First-principles data

## TaRuFeAl (F-43m), (110) surface, 17.0 Å film
r²SCAN results
remark: doubtful: the cells may be in different spin or electronic states, so their differences needn't come from the stated change
work function φ: 4.61 eV

## ordered In₀.₅Ga₀.₅S (C2/c)
PBEsol results
harmonic average of the effective mass of holes over crystal directions: 0.466 m_0
modulus of rigidity (Hill average): 10.95 GPa
E_VRH: 28.35 GPa
ν_H: 0.295
isotropic aggregate V_P: 2.913 km s⁻¹

## BaAlGe (P6₃/mmc), rubidium substituting for barium (site 1 of 2), 1 of 16 replaced
PBEsol results
density of states N(E) averaged over approximately E_F ± 0.4 eV: 0.500 states/eV per atom

## MgGa₂O₄ (R3m)
PBEsol results
calculated electronic band gap: 2.53 eV

## MgCd₇Se₄Te₄ (Cm), intermediate defect pair
LDA results
remark: doubtful: it includes the strain energy of another functional's geometry
pairwise interaction energy ΔE_int (positive = repulsive): 0.091 eV

## TaNbNi₂Al₄ (Cm), tin substituting for tantalum, 1 of 4 replaced
PBEsol results
density of states N(E) averaged over approximately E_F ± 0.4 eV: 0.628 states/eV per atom

## NiAgCu₂Al₆ (Cm), neutral silver-on-aluminum antisite (site 3 of 6), calculated in a cell of 30 atoms
HSE06 results
density of states N(E) averaged over approximately E_F ± 0.4 eV: 0.185 states/eV per atom

## Ag4ZnCdAl2Te8 (C2)
LDA results
density of states N(E) averaged over approximately E_F ± 0.4 eV: 0.517 states/eV per atom

## Hf₂ZrN₂O₃ (Amm2)
r²SCAN results
theoretical density: 7.787 g/cm³
average nearest-neighbor distance: 2.088 angstrom
a: 10.53 angstrom
b: 4.026 angstrom
c lattice constant: 10.54 angstrom
average distance from Zr to its 6 nearest neighbors: 2.162 angstrom

## Tb₂Pd₂In (P4/mbm)
HSE06 results
density of states N(E) averaged over approximately E_F ± 0.2 eV: 0.481 states/eV per atom
spin polarisation in the vicinity of the Fermi level: 13.01 %
maximum site-projected spin moment: 6.068 μ_B
measured: ordered moment 8.7 μB (for Tb, 1.7 K, neutron powder diffraction)

## K₃ScF₆ (C2/m)
HSE06 results
a: 10.76 angstrom
b: 6.294 angstrom
c lattice constant: 6.331 angstrom
theoretical density: 2.579 g/cm³
average nearest-neighbor distance: 2.203 angstrom
angle β between the conventional lattice vectors a and c: 123.9 deg

## Au4ZnCdSi2Se8 (Pm)
PBEsol results
remark: doubtful
electron effective mass m*: 0.24 m_0